Computed values

FeTe2O5Br [P21/c, No. 14] was studied in HSE06+D3 (remark: D3 may have made this false; near a switch in D3), where its T_D equals 252 K. AlSb (aluminum antimonide) [F-43m, No. 216] was studied in DFT-HSE06, where its T_D equals 300 K. Experiment gives it a Debye temperature of 292 K (referred to 0 K). Within DFT-HSE06, B4C [Cm, No. 8] is found to have a T_D of 1554 K. Experimentally, B4C (R-3m) has a Debye temperature of 1480 K (polycrystal, from elastic constants, ultrasonic pulse-echo overlap). Within B3LYP, hcp Hf is found to have a T_D of 265 K. In the lab, it shows a Debye temperature of 252 K (compiled low-temperature limit). NaBrO3 [P213] was studied in HSE06+D3, where its T_D equals 328 K. Experimentally, NaBrO3 (P213) has a Debye temperature of 300 K (300 K, from elastic constants, Hill average from single-crystal elastic constants, ultrasonic pulse). Within DFT-HSE06, LuCoC2 (lutetium cobalt carbide) [Amm2, No. 38] is found to have a T_D of 495 K. Measurements on it find a Debye temperature of 444 K (orthorhombic CeNiC2-type, calorimetric, low temperature specific heat). Y3Ga5O12 [Ia-3d] was studied in PBE0, where its T_D equals 581 K. As measured, it has a Debye temperature of 585 K (garnet, from elastic constants). Ni2TmB2C [I4/mmm, No. 139] was studied in r²SCANh, where its T_D equals 471 K. Experimentally, Ni2TmB2C (phase not stated) has a Debye temperature of 320 K (1.5 to 400 K, calorimetric, specific heat). YNiGe3 [Cmmm] was studied in HSEsol, where its T_D equals 425 K. When it is measured, the Debye temperature is 236 K (from the heat capacity, on a single crystal).